Simulation summary

compound	symmetry	functional	result	experiment
LuPdPb	P63mc	r2SCAN meta-GGA	mean atomic volume 22.5 Å^3/atom	-
AgLuF4	I4/mcm	r2SCAN meta-GGA	mean atomic volume 13.9 Å^3/atom	-
orthorhombic CaTiO3	Pnma	DFT (PBE)	mean atomic volume 11.4 Å^3/atom	volume = 11.17 Å³/atom (298 K, diffraction)
VTh2CrS6	P21/c	r2SCAN meta-GGA	density ρ 6.14 g cm⁻³; signed distance to the hull of all other phases (positive above) 9 meV atom⁻¹; atomisation energy per atom 5.60 eV/atom	-
Li6SeS2	P-62m	DFT (PBE)	magnetic moment per atom 0.00 μB/atom	-
Na2Cs2SiSe4	Ibam	r²SCAN+rVV10	bulk elastic modulus 16 GPa	-
Nb3KSe6	P6322	r2SCAN meta-GGA	maximum local magnetic moment 0.41 Bohr magnetons; μ0M 0.00 T; magnitude of the spin polarisation P at the Fermi energy 0.0 %; E(lowest non-FM order) − E(FM) 0.0 meV per magnetic atom	-
La2Rh3Ga	R-3m	r2SCAN meta-GGA	bulk elastic modulus 121 GPa	-
Ru2CaGe2	I4/mmm	DFT (PBE)	magnetic moment per atom 0.00 μB/atom	-
MgV2SiO6	P-1	the learned potential PET-OMATPES, at its own relaxed structure and not DFT's	V0 (MLIP-relaxed structure) 10.15 Å^3/atom; formation energy from a machine learning potential at its own optimized geometries -2.751 eV/atom; formation energy with respect to competing phases, with relaxations and energies from the same ML interatomic potential 80 meV atom⁻¹	-
Mn3F7	P-1	r²SCAN+U	maximum local magnetic moment 4.23 Bohr magnetons; μ0M 0.00 T; E(lowest non-FM order) − E(FM) -8 meV per magnetic atom	-
KTlI2	Amm2	r²SCAN+rVV10	magnetic moment per atom 0.00 μB/atom	-
MoSi	P213	r2SCAN meta-GGA	magnetic moment per atom 0.00 μB/atom	-
LiPdF3	R3c	BEEF-vdW	magnetic moment per atom 0.00 μB/atom	-
SnNbCo2	Fm-3m	r2SCAN meta-GGA	maximum local magnetic moment 1.44 Bohr magnetons; μ0M 0.60 T; magnitude of the spin polarisation P at the Fermi energy 93 %; E(lowest non-FM order) − E(FM) 86 meV per magnetic atom	saturation moment per atom = 0.13 μB (L2_1)
BaSiO3	P212121	DD-r²SCANH with spin-orbit coupling	smallest vertical gap relative to the band gap Eg, both from DD-r2SCANH 0.13 eV	-